According to GGA-PBEsol, ordered Sn0.2Si0.8C (I-4) (at a pressure of 12 GPa) has a volume of 11 A^3/atom.
According to GGA-PBE, Mg2GeSnN4 (Pc) (ε_biax = -1% in the (001) plane) has a hole effective mass (harmonic mean over directions) of 0.521 mₑ, an elastic strain energy of 2.153 meV per atom and a mean in-plane stress σ∥ (positive = tensile) of -2.494 GPa.
At the GGA-PBEsol level, B2 LuIr (Pm-3m) (+1% biaxial (001) strain at constant perpendicular cell length) shows a calculated energy band gap of 0.0 eV.
According to GGA-PBE, MnFeNi6 (P4/mmm) has a lattice constant a of 3.559 Å, a cell parameter along the c axis of 7.110 Å, a mass per unit volume of 8.538 g/cm3, an average nearest-neighbor distance of 2.500 Å, a minimum first-shell coordination distance d_min of Mn of 2.516 Å and a largest Mn–ligand distance in the first coordination shell of 2.536 Å.
When CoPt (P4/mmm) is measured, the formation enthalpy is -26.8 kJ/mol (ordered). According to GGA-PBE, L11 CoPt has a formation energy from the elements of 0.0 eV atom⁻¹.
In the lab, unstrained Na5H7Se4O18 (P-1) shows a volume of 11.94 Å³/atom (diffraction). According to r²SCAN, Na5H7Se4O18 (P-1) (+1.2% biaxial strain in the (010) plane) has a volume of 12 A^3/atom.
According to GGA-PBEsol, Eu2ZnAl3 (R-3m) has a maximum spin magnetic moment on a single atom of 6.529 μ_B.
According to GGA-PBE, In2B2N3P (Cm) has a mean radius of the first coordination shell around the indium site of 2.149 Å.